Computed values

compound	space group	case	functional	remark	result
Sr2Zn3As2O2	I4/mmm	(105) face	r2SCAN	-	γ_surf 0.7 J m-2
magnesium zirconium nitride (MgZr2N3)	Pnma	-	r2SCAN	-	formation energy per atom -1.7 eV/atom
lead gold fluoride (PbAu2F8)	I-4	-	r2SCAN	-	shear modulus G 9 GPa; modulus of elasticity 25 GPa
Ba2MnZn2As2O2	I4/mmm	(102) face	r2SCAN	-	γ_surf 0.8 J m-2
barium gold scandium oxide (Ba2AuScO4)	P4/mmm	-	a learned potential, harmonic, on a structure that the potential relaxed and DFT didn't	-	lowest zone-center optical phonon frequency (MLIP, imaginary shown as negative) 73 1/cm; MLIP highest zone-center phonon frequency without the non-analytical correction 698 1/cm; lowest vibrational wavenumber among modes that double the unit cell (machine-learned force field, negative when imaginary) 22 1/cm; frequency of the most unstable phonon mode with a machine-learned interatomic potential (negative, or 0 if all modes are stable) 0 1/cm; highest phonon frequency from a machine-learned interatomic potential 760 1/cm; average phonon frequency from a machine-learning interatomic potential 263 1/cm
lithium holmium phosphide (Li3HoP2)	P-3m1	-	r2SCAN	-	bulk modulus 67 GPa
copper rhodium tin sulfide (CuRhSnS4)	P4_122	-	HSE06	-	calculated Eg 2.2 eV
SrV2O6 (strontium metavanadate)	Pnma	gap: HSE06	the Bethe-Salpeter equation (on r²SCAN's bands, from HSE06's gap)	-	E_opt (lowest bright exciton, band gap from HSE06) 3.36 eV
La20Ag3AuS32	I-4	-	r²SCANh	-	formation energy per atom -2.3 eV/atom
zinc titanium oxide (Zn2Ti3O8)	P6_3mc	interstitial Be	the study of a defect (r²SCAN, against HSE06's band edges, with one trapped carrier's self-interaction removed)	-	energy of formation of the defect with the Fermi energy at the gap centre, in the growth limit that favours it -2.26 eV; formation energy of the interstitial with the Fermi level at midgap, referenced to the pure element -4.92 eV
HfZr3	P63/mmc	(10-10) surface	r2SCAN	-	electron work function 3.7 eV
Hf2Si	I4/mcm	(332) surface	LDA	-	electron work function 4.3 eV
Sc2SiTe	I4_1/amd	-	r²SCAN+rVV10	-	bulk modulus 73 GPa
Sr4Sb2Te	I-42d	(100) surface	the study of adsorption in HSE06 (starting from r²SCAN's structures)	at this coverage	E_ads(H) from HSE06 0.86 eV
hafnium tantalum carbide (HfTa5C5)	C2/m	(010) face	r2SCAN	-	electron work function 3.5 eV
In5As3S3	Pmm2	-	r2SCAN	-	net magnetic moment μ 0.0 μB per atom
NiFe2O4	P4122	(001) surface	r²SCAN+U+rVV10	may be polar	γ_surf 1.9 J m-2
cesium calcium iodide (Cs4CaI6)	R-3c	(10-11) face	r²SCAN+rVV10	-	γ_surf 0.2 J m-2
Si28C3P	I-43m	-	B3LYP	-	mass per unit volume 2.42 g cm⁻³; decomposition energy (negative if stable) 226 meV/atom
Mn5Si3-type Zr5Si3	P63/mcm	interstitial B	r2SCAN	-	binding energy (BE) of one additional B atom 0.97 eV; change in cell volume induced by one extra boron atom 4.0 Å^3; change in total cell magnetisation on addition of one boron atom 0.00 μ_B
Ni-Pd compound Ni2Pd13	P-1	(11-2) face	r2SCAN	-	energy of carbon adsorption with the regularized-restored SCAN (r²SCAN) functional 1.834 eV; adsorption energy of CH3 calculated with the r²SCAN functional 0.70 eV; atomic carbon adsorption energy minus CH3 adsorption energy from the r²SCAN meta-GGA 1.14 eV
W-Ag compound W31Ag	Fm-3m	dilute Ag impurity	r2SCAN	-	dissolution energy of the dopant 2.67 eV; enthalpy of solution of the dopant at saturation 2.67 eV; dopant relaxation volume 1.0 Å^3; binding energy E_bind between a dopant atom and a vacancy 0.63 eV
Hf-Ir-Sn compound HfIrSn	P-62m	-	r2SCAN	-	bulk modulus 180 GPa
Mg-Pd-Ag compound MgPd5Ag2	I4/mmm	(114) face	r2SCAN	-	γ_surf 1.3 J m-2
Cu2ZnGeTeSe3	P1	-	r²SCAN+rVV10	-	net magnetic moment μ 0.0 μB per atom
scandium iron arsenide (Sc6FeAs2)	P-62m	-	PBEsol	-	bulk modulus 90 GPa
zinc indium gallium nitride (ZnIn7Ga24N32)	P-43m	-	r²SCANh	-	net magnetic moment μ 0.0 μB per atom
CaF2-type uranium dinitride	-	-	r²SCAN+rVV10	-	formation energy per atom -1.6 eV/atom
TbMnO3	P63cm	(21-30) surface	r2SCAN	-	γ_surf 1.0 J m-2
zinc indium selenide (Zn2In2Se5)	R3m	-	HSE06	-	calculated Eg 0.5 eV
Sn8Ge15ReO48	P1	-	r2SCAN	-	bulk modulus 73 GPa
BaAl2Si2O8	P-3	-	an estimate of Ce³⁺'s light (r²SCAN+U ΔSCF and a learned potential's force constants)	-	estimated Stokes shift for trivalent cerium 0.16 eV; estimated PL linewidth of each Ce(III) doublet component at T = 300 K 160 meV